DFT results

LiAgO2 (#12) was studied in DD-RSH-CAM, where its calculated smallest direct gap equals 3.320 eV.
Within PBEsol, Ca2AlNO2 (Cmc21) is found to have a calculated smallest direct gap of 2.481 eV.
Within HSE06, MgBe2SeS2 (#9) (-1.2% uniaxial deformation along [001]) is found to have a calculated smallest direct gap of 3.925 eV, an energy relative to the unstrained cell of 0.836 meV/atom and a uniaxial stress, positive in tension of -1.254 GPa.
Within CAM-B3LYP, Hg5S4Te (P3m1) is found to have a calculated smallest direct gap of 1.630 eV.
Within HSEsol, Ag2CdSiSe4 (#121) is found to have a calculated smallest direct gap of 1.390 eV.
Within r2SCAN0, Mg3Zn5S5Se3 (#156) is found to have a calculated smallest direct gap of 3.690 eV.
GaAl5As6 (#115) (keeping the GaAl5P6 lattice) was studied in B1WC, where its calculated smallest direct gap equals 1.962 eV.
Within r2SCAN, BeZnGe2As4 (I-4) (+4.5% shear strain between [100] and [001]) is found to have a calculated smallest direct gap of 0.955 eV.
BaP (P-6m2) was studied in r2SCAN, where its calculated smallest direct gap equals 0.783 eV.
Within PBEsol, CsAuSe3 (#15) ([001]–[010] shear strain: +3.6%) is found to have a calculated smallest direct gap of 1.026 eV.
Within LDA, AgNbO3 (P4mm) is found to have a calculated smallest direct gap of 1.627 eV. Experimentally, AgNbO3 (Pbcm) has a band gap of 2.8 eV (polycrystal, UV-vis absorption).
Within HSEsol, CdZnSnSe4 (#82) is found to have a calculated smallest direct gap of 1.680 eV.